Simulation summary

According to PBE, Hf₂Co₃Pt₃B₂ (P4mm, tetragonal) has a density of 14.07 g/cm³, a mean distance to the nearest neighbour of 2.178 Å, a lattice constant a of 3.823 Å, a lattice constant c of 9.206 Å and a mean distance from the Co site to its first shell of neighbours of 1.920 Å.

At the PBEsol level, ZrTi₃Mo₄Si₈ (C2, monoclinic) shows an energy of formation of -0.42 eV/atom.

At the rigid-ion Morse (force field) level, ScAlO₃ (R3c, rhombohedral) shows a bulk modulus of 211 GPa. Experimentally, ScAlO3 (GdFeO3-type perovskite, Pnma) has a bulk modulus of 218 GPa (isothermal, from high-pressure compression).

At the PBE+U level, Mn2Se3O9 (P63/m) shows a lattice constant a of 8.252 Å and a lattice constant c of 7.668 Å.

At the GW (G0W0 from PBE) level, GaAl2N3 (P3m1) shows a calculated band gap of 4.21 eV. As measured, GaAl2N3 (alloy, P63mc) has a band gap of 4.87 eV (film, optical transmittance and reflectance).

At the PET-OMat-S (machine-learned potential) level, InAuSb2 (P3m1) shows a lowest optical phonon at the zone centre (negative if imaginary) of 41.16 cm⁻¹.

According to rev-vdW-DF2, MoReTe₄ (C2/m, monoclinic) (+2.4% uniaxial strain along [010]) has a longest distance from Re to its first shell of neighbours of 3.097 Å and a mean transverse strain of -1.186 %.

According to r2SCAN, LaAl₆ (Pm-3m, cubic) (remark: doubtful: the average over energy may be far from the value at the Fermi level itself, and can even change the other way) has a density of states within about 0.2 eV of the Fermi level of 2.125 states/eV per atom.

According to MACE-MPA-0 (machine-learned potential), LaY₂ScO₆ (R3, rhombohedral) has an elastic constant C44 of 59.35 GPa, a Poisson's ratio (Hill average) of 0.298, a longitudinal speed of sound in a polycrystal of 6.337 km/s, a transverse speed of sound in a polycrystal of 3.401 km/s and an elastic Debye temperature of 462.4 K.

At the LDA level, Cd₃Se₂Te (P3m1, trigonal) (+3% biaxial strain in the (0001) plane, other dimensions held) shows a lowest optical phonon at the zone centre (negative if imaginary) of 30.53 cm⁻¹.

According to PBE, NbCo₂Ga (P4/mmm, tetragonal) has a volume of 13.0 Å³/atom. In the lab, NbCo2Ga (Fm-3m) shows a volume of 13.17 Å³/atom (diffraction).

According to GLLB-SC, K₆ZnSe₄ (P6₃mc, hexagonal) (-0.75% biaxial strain in the (0001) plane) has a calculated band gap of 4.44 eV.

According to HSE06, an atomically thin sheet of ordered PtS₀.₅Se₁.₅ has a calculated smallest direct gap of 2.217 eV.

According to r2SCAN, C (Fd-3m) (+3% biaxial strain in the (110) plane, other dimensions held) has an energy relative to the unstrained cell of 37.58 meV/atom and a mean in-plane stress, positive in tension of 33.60 GPa.

At the PBEsol level, Zr₂Ag (I4/mmm, tetragonal) (at 4.5 GPa) shows a density of states within about 0.2 eV of the Fermi level of 0.686 states/eV per atom, a mean Fermi velocity of 4.098 10⁵ m/s, a Drude plasma energy (mean over directions) of 4.478 eV, a Drude plasma energy (in the basal plane) of 4.306 eV, a Drude plasma energy (along c) of 4.803 eV and a resistivity times mean free path, ρλ (mean over directions) of 12.41 10⁻¹⁶ Ω m².

At the r2SCAN level, ordered Sn₀.₅Ge₀.₅ (P6₃mc, hexagonal) shows a shear modulus (Hill average) of 36.00 GPa, a Young's modulus (Hill average) of 88.86 GPa, an energy relative to the P-3m1 structure of -101.2 meV/atom, a Poisson's ratio (Hill average) of 0.234, a Vickers hardness (empirical estimate) of 5.435 GPa and a longitudinal speed of sound in a polycrystal of 4.333 km/s.

At the PBE level, YNb (Cm, monoclinic) shows an energy of formation of 0.30 eV/atom.

At the PBE level, La₂Au₂SnAs (P-6m2, hexagonal) (-2% biaxial strain in the (0001) plane) shows a strain normal to the (0001) plane of 3.201 %.

At the PBE level, tetragonal PbTiO₃ (-1.5% uniaxial strain along [001]) (remark: without LO-TO splitting) shows a top optical phonon of 744 cm-1. In experiments on unstrained PbTiO3 (tetragonal, P4mm), the highest zone-centre phonon is 794 cm⁻¹ (single crystal, A1(LO3) mode, Raman).

According to SevenNet-l3i5 (machine-learned potential), TiNb₂CN₂ (P3m1, trigonal) (-2.4% uniaxial strain along [11-20]) has a volume of 10.6 Å³/atom.

According to PET-OMAD-S (machine-learned potential), an atomically thin sheet of GeSnS₂Se₂ (+1.2% uniaxial strain along a shortest lattice vector) has an energy relative to the unstrained cell of 0.981 meV/atom and a uniaxial stress, positive in tension of 0.688 N/m.

At the PBEsol level, Ba₂PbSnO₆ (Fm-3m, cubic) shows a shear modulus (Hill average) of 79.38 GPa, a Young's modulus (Hill average) of 198.2 GPa, an elastic constant C11 of 253.9 GPa, an elastic constant C12 of 70.06 GPa, an elastic constant C44 of 71.96 GPa and a Poisson's ratio (Hill average) of 0.248.

At the GFN1-xTB (tight binding) level, WS₂ (P2₁/c, monoclinic) (-2% uniaxial strain along [001]) shows a volume of 16.9 Å³/atom. As measured, unstrained WS2 (R3m) has a volume of 17.74 Å³/atom (diffraction).

According to HSE06@PBE, K₄ZnP₂ (C222₁, orthorhombic) (+3% biaxial strain in the (001) plane) has a calculated band gap of 1.67 eV.